Computed values

PtCoNi2 (R3m) | PET-OMat-S (machine-learned potential) | lowest q = 0 optical phonon frequency ν_opt (minus sign if imaginary): 77.00 cm⁻¹
FeCu2SSe2 (P3m1, No. 156) | DFT-PBEsol | unit-cell edge length a: 3.757 Å | unit cell dimension c: 17.22 Å | ρ_calc: 5.885 g/cm³ | avg. NN distance rNN: 2.287 Å | smallest first-neighbour distance of sulfur: 2.212 Å | d_max from S to its first coordination shell: 2.499 Å
CdSiP2 (I-42d) | PET-OMAD-S+D3(BJ) (machine-learned potential) | atomic volume: 20.3 Å³/atom
trigonal Te (P3121), at 4 GPa | PBE+D3 (remark: without LO-TO splitting) | top zone-centre optical mode: 130 cm⁻¹; vs experiment: Te (P3221) at ambient pressure: highest zone-centre phonon 142 cm⁻¹ (Raman)
SnO2 (P3221, No. 154) | DFT-PBEsol | atomic volume: 16.6 Å³/atom; vs experiment: SnO2 (P42/mnm): volume 11.92 Å³/atom (diffraction)
AlIn2N2As (P3m1, No. 156) | SevenNet-0 (machine-learned potential) | lowest q = 0 optical phonon frequency ν_opt (minus sign if imaginary): 31.30 cm⁻¹
ordered In0.5Ga0.5Sb (P3m1, No. 156), (0001)-plane biaxial strain: +2% | CHGNet 0.3.0 (machine-learned potential) | strain energy per atom: 2.632 meV/atom | mean biaxial stress (tension positive): 0.622 GPa
ordered Sn0.2Si0.8C (R3m, No. 160), pressure: 3 GPa | GFN1-xTB (tight binding) | lowest q = 0 optical phonon frequency ν_opt (minus sign if imaginary): 87.38 cm⁻¹